Calculated properties

CuO [P42/mmc] / DFT (r2SCAN) / volume per atom 10.7 Å³ per atom [experimental value: CuO (C2/c): volume 10.13 Å³/atom (diffraction)]
tetragonal ZrO2, biaxially strained by -3% in the (100) plane / mBJ (remark: doubtful) / direction-averaged hole mass mh (harmonic mean) 1.605 m0